According to WC, the (110) surface plane of Al2CuNi (P4/mmm) (6.2 Å film) (remark: doubtful: it includes the strain energy of another functional's geometry) has an E_surf of 1.50 J/m^2.
According to PET-OMAD-S (machine-learned potential), half-Heusler LiZnAs (F-43m) has a B0 of 58 GPa.
According to revPBE+D3(BJ), a neutral Se-on-Sb antisite (site 3 of 3) in BiSb3Se2Te4 (Cm) (30-atom cell) has a calculated energy gap between occupied and unoccupied states of 0.000 eV.
According to HSE06, Ga5AlPAs2Sb3 (Pm) (remark: doubtful: it includes the strain energy of another functional's geometry) has an E_mix (ref. Ga6PAs2Sb3 and Al6PAs2Sb3, both Pm) of 7.825 meV atom⁻¹.
At the PBEsol level, a neutral vacant C site (Va_C) (next to 4 Nb and 2 Ta) in NbTaC2 (Pmma) (32-atom cell, from the pure elements) shows a formation energy E_f of 0.10 eV.
According to HSE06, the (001) surface plane of rutile-type CaBr2 (6.6 Å film) has a calculated energy gap of 5.04 eV.
At the PBE level, the (11-20) surface plane of Zn2SSe (R3m) (3.9 Å film) shows an E_surf of 0.36 J/m^2.
At the GLLB-SC level, a sheet of InGaSe2 (Cm) (2 layers) shows a calculated smallest valence-to-conduction band gap at the same k-point of 2.103 eV.
According to PET-OMat-S (machine-learned potential), BeZrSi (P63/mmc) has an average volume per atom of 14.6 Å³ per atom.
At the PBE level, a neutral Se vacancy in a sheet of HfSeTe (under +2% of biaxial strain in its plane, 36-atom cell) (remark: doubtful) shows a work function of 4.58 eV.
According to r²SCAN, the (100) surface plane of β-Ga2O3 (C2/m) (17.9 Å film) has an electron affinity of 4.44 eV. Experimentally, it has an electron affinity of 4 eV (single crystal, (100) face, photoemission spectroscopy).
At the LDA level, RuCuAl2 (P4/mmm) (remark: doubtful: it includes the strain energy of another functional's geometry) shows a formation energy of -0.50 eV per atom.
According to vdW-DF-cx, the (11-20) surface plane of Al4C2Si (R-3m) (3.6 Å film) has an electron affinity of 3.65 eV.
At the LDA level, a 2D sheet of rhombohedral CrCl3 (R-3) (2 layers) shows a maximum local spin moment of 2.737 Bohr magnetons.
According to r2SCAN+rVV10, PdPtFe2 (Cmmm) (remark: doubtful: it includes the strain energy of another functional's geometry) has a formation energy of -0.23 eV per atom.
At the PBEsol level, the (001) surface plane of PdP2 (C2/c) (5.0 Å film) shows a work function of 5.08 eV.
At the r2SCAN+D3(BJ) level, Sn at the Ga position (Sn_Ga) in GaBP2 (R3m) (1 in 7) shows a cell parameter a of 3.515 Å, a length of lattice vector c of 17.78 Å, a mean distance between the dopant and its 4 nearest neighbours of 2.416 Å and a volumetric strain based on volume per atom of 1.518 %.
According to SCAN, a (110) film of HgTe (about 12 Å thick, with Se for the outermost Te) has an ionization potential (IP) of 5.19 eV.
At the PBEsol level, P at the N position (P_N) (site 2 of 3) in Ti3HfN4 (Pmmm) (6.25% P) shows a D(E) averaged from about 0.4 eV below to about 0.4 eV above EF of 0.400 states/eV per atom.
At the PBE level, Al2InNP2 (P3m1) shows a cell parameter a of 3.731 Å, a length of lattice vector c of 9.454 Å, a theoretical density of 3.566 g/cm³, a mean distance to the closest neighbouring atom of 2.268 Å and a shortest interatomic distance of 2.198 Å.
According to PBEsol, Ti2SiO6 (C2) has a total (electronic + ionic) dielectric constant of 6.7.
At the SevenNet-l3i5+D3(BJ) (machine-learned potential) level, SnSb2Se2Te2 (R3m) (remark: without LO-TO splitting) shows a maximum zone-center phonon frequency (no LO-TO splitting) of 184 cm⁻¹.
At the AM05 level, Ti at the In position (Ti_In) (site 2 of 3) in Al2In3N5 (R3m) (1 in 12) shows a calculated largest energy gap near the Fermi level of 0.323 eV and a calculated energy gap between occupied and unoccupied states of 0.000 eV. Measurements on Al0.40In0.60N (alloy, P63mc) find an optical gap of 2.3 eV (film, 298 K, apparent gap, high residual carrier concentration, optical transmittance).
At the rev-vdW-DF2 level, SnSb2Te4 (R-3m) shows a formation energy of -0.18 eV per atom. When it is measured, the formation enthalpy is -0.2079 eV/atom (298 K, EMF).
According to SevenNet-l3i5 (machine-learned potential), AlYF6 (P4/mmm) (remark: doubtful: the cell and its end members may not have kept one structure) has an E_mix (ref. YF3 and AlF3, both Pm-3m) of 72.64 meV atom⁻¹.
According to PBE, W3Re (Pm-3n) has an average volume per atom of 16.0 Å³ per atom.
At the PBEsol level, the (100) surface plane of InNaSeTe (C2/m) (8.0 Å film) shows an electron affinity of 3.98 eV.
According to PBE, B at the Be position (B_Be) in alpha-BeBr2 (25% B) has a total spin moment per cell of 1 Bohr magnetons and a maximum local spin moment of 0.150 Bohr magnetons.
At the r2SCAN+D3(BJ) level, Sb at the Ta position (Sb_Ta) in WTaS3Te (P3m1) (1 in 4) shows a cell parameter a of 3.390 Å, a length of lattice vector c of 12.63 Å, a mean distance between the dopant and its 6 nearest neighbours of 2.628 Å and a volumetric strain based on volume per atom of 3.236 %.
According to PET-OMAD-S+D3(BJ) (machine-learned potential), Bi substituting for Te (site 1 of 4) in ZrGeTe4 (Cmc21) (1 in 24) has a substitution energy E_sub of 0.74 eV.
According to GFN1-xTB (tight binding), Sn3Ge4Si2C (Cm) has a polycrystalline shear wave velocity of 2.217 km s⁻¹ and a Debye temperature derived from elastic moduli of 264.2 K.
According to PBE0@PBE, PbF4 (I4/mmm) has a calculated smallest valence-to-conduction band gap at the same k-point of 4.914 eV.